Calculations on chalcopyrite MgSnAs₂ (I-42d, No. 122) with vdW-DF2 yield a volume of 31 Å³ per atom.
Calculations on Ag₂ZnGeS₂Se₂ (Fmm2, No. 42) with LDA yield a volume of 22 Å³ per atom.
Calculations on AlB2-type ScB₂ with PBEsol yield a volume of 10 Å³ per atom. In experiments on ScB2 (P6/mmm), the volume is 10.08 Å³/atom (diffraction).
Calculations on MoPtAl2 (P4/mmm) (-2% biaxial strain in the (001) plane) with PET-MAD-S 1.6 (machine-learned potential) yield a volume of 14 Å³ per atom.
With r²SCAN, we obtain for In₃Ga₂B₂P₇ (R3m, No. 160) a volume of 20 Å³ per atom.
Calculations on Hg₂Zn₂Se₃Te (Cm, No. 8) ((001) biaxial strain, ε = -2.4%) with r²SCAN yield a volume of 27 Å³ per atom.
With r2SCAN+rVV10, we obtain for BaPbHf₂O₆ (Imm2, No. 44) a volume of 14 Å³ per atom.
Calculations on Cr3Si-type Ti₃Pt (pressurized to 1.5 GPa) with SevenNet-0 (machine-learned potential) yield a volume of 16 Å³ per atom. In experiments on Ti3Pt (Pm-3n) at ambient pressure, the volume is 15.91 Å³/atom (diffraction).
With HSE06, we obtain for InAlB₂P₄ (Pmm2, No. 25) a volume of 17 Å³ per atom.
With r²SCAN, we obtain for Ge₂SO₃ (P2₁, No. 4) a volume of 17 Å³ per atom.
With SOGGA, we obtain for RbNaHgF₆ (P312, No. 149) a volume of 19 Å³ per atom.
With r2SCAN+D3(BJ)-ATM, we obtain for Sr₆S₅Se (C2/m, No. 12) a volume of 28 Å³ per atom.